Simulation summary

YSiB$_3$O$_8$ (P2$_1$2$_1$2$_1$, No. 19) | DFT (r2SCAN) | net moment 0.00 μB/atom
AlPS$_4$ (P$\bar{4}$2m, No. 111) | optB86b-vdW | volume 25.6 Å³/atom; vs experiment: AlPS4 (P222): volume 23.99 Å³/atom (diffraction)